{"compound": "AgNi₄Sn", "space_group": "F4̄3m", "method": "SevenNet-l3i5 (machine-learned potential)", "lowest optical phonon at the zone centre (negative if imaginary) [cm⁻¹]": 68.56}
{"compound": "FePd₂", "space_group": "Pnma", "method": "PET-OMat-S (machine-learned potential)", "remark": "without LO-TO splitting", "highest zone-center phonon frequency [cm-1]": 217}
{"compound": "Hf₂W₇", "space_group": "P3̄m1", "system": "biaxial ε∥ = -1%, (0001) plane", "method": "r2SCAN meta-GGA", "strain normal to the (0001) plane [%]": 1.091}
{"compound": "ScFe2AlO6", "space_group": "P4/mmm", "method": "r2SCAN meta-GGA", "volume [Å³/atom]": 10.3}
{"compound": "PbMoF₆", "space_group": "I4/m", "method": "HSE06 hybrid DFT", "largest spin moment on one atom [μB]": 1.742}
{"compound": "B₄N₂PSb", "space_group": "Cm", "system": "biaxial ε∥ = -1%, (100) plane", "method": "HSE06 hybrid DFT", "calculated band gap [eV]": 0.00}
{"compound": "TiNbMoAl₂", "space_group": "P1̄", "system": "+2% [001] uniaxial strain, lateral dimensions fixed", "method": "PET-OMAD-S (machine-learned potential)", "energy relative to the unstrained cell [meV/atom]": 4.234, "uniaxial stress, positive in tension [GPa]": 4.208}
{"compound": "TiMnFe₂Ir₂Al₂", "space_group": "Fmm2", "method": "PET-OMat-S (machine-learned potential)", "volume [Å³/atom]": 13.0}
{"compound": "ScTiIr2", "space_group": "P4/mmm", "method": "PET-OMat-S (machine-learned potential)", "remark": "without LO-TO splitting", "highest zone-center phonon frequency [cm-1]": 332}
{"compound": "Ba₂CuAgSb₂", "space_group": "P6̄m2", "system": "-2% uniaxial strain parallel to [112̄0]", "method": "PET-MAD-S 1.6 (machine-learned potential)", "volume [Å³/atom]": 30.3}
{"compound": "NaSbF₆ (sodium hexafluoroantimonate(V))", "space_group": "Fm3̄m", "method": "r2SCAN+SOC", "remark": "doubtful", "hole mass (harmonic mean over directions) [m_e]": 4.839}
{"compound": "LiAlSe₂ (lithium aluminum diselenide)", "space_group": "I4/mcm", "method": "HSE06 hybrid DFT", "calculated band gap [eV]": 3.34, "lab value": "LiAlSe2 (Pna21): band gap = 3.6 eV (powder, optical band gap)"}
{"compound": "Hf₂Al₂NbN₅", "space_group": "R3̄m", "method": "r2SCAN+SOC", "volume [Å³/atom]": 10.2}
{"compound": "Nb₆GaBi", "space_group": "Pm3̄", "method": "PBEsol+DMFT", "largest lasting moment of a d shell in the paramagnet [μB]": 0.158, "largest instantaneous moment of a d shell [μB]": 1.742, "mass enhancement of the quasiparticles": 1.129}
{"compound": "Eu₂CN₂Cl₂", "space_group": "C2/m", "method": "DD-r2SCANH", "calculated band gap [eV]": 2.61}
{"compound": "TaAg8", "space_group": "I4/mmm", "system": "at 4 GPa", "method": "MACE-MPA-0 (machine-learned potential)", "volume [Å³/atom]": 17.4}
{"compound": "PbTl2MoWO8", "space_group": "R3m", "method": "GAM", "remark": "doubtful: it includes the strain energy of another functional's geometry", "formation energy [eV/atom]": -1.54}
{"compound": "VSn3Se8", "space_group": "P-3m1", "method": "r2SCAN+rVV10", "density of states within about 0.4 eV of the Fermi level [states/eV per atom]": 0.290, "spin polarisation near the Fermi level [%]": 68.87, "largest spin moment on one atom [μB]": 1.712}
{"compound": "TiSiP", "space_group": "P4/nmm", "system": "+1% uniaxial strain parallel to [110]", "method": "r2SCAN meta-GGA", "density of states within about 0.2 eV of the Fermi level [states/eV per atom]": 0.336, "energy relative to the unstrained cell [meV/atom]": 1.432, "uniaxial stress, positive in tension [GPa]": 3.134}
{"compound": "cubic PbZrO3", "space_group": "Pm-3m", "method": "HSE06+BSE", "median energy of the optical transitions [eV]": 5.807}
{"compound": "monoclinic Ba₂BiSbO₆", "method": "DFT (PBEsol)", "formation energy [eV/atom]": -2.17}
{"compound": "Er₂SbSe", "space_group": "R3̄m", "method": "PET-OMat-S (machine-learned potential)", "remark": "without LO-TO splitting", "highest zone-center phonon frequency [cm-1]": 160}
{"compound": "FePtO3", "space_group": "Cmmm", "method": "DFT (PBEsol)", "reflectance at 589 nm [%]": 35.03, "refractive index at 589 nm": 3.054, "extinction coefficient at 589 nm": 1.538, "refractive index at 193 nm": 1.800, "extinction coefficient at 193 nm": 1.534}
{"compound": "NiCu₆Al₇", "space_group": "P2/m", "method": "r2SCAN meta-GGA", "volume [Å³/atom]": 12.7}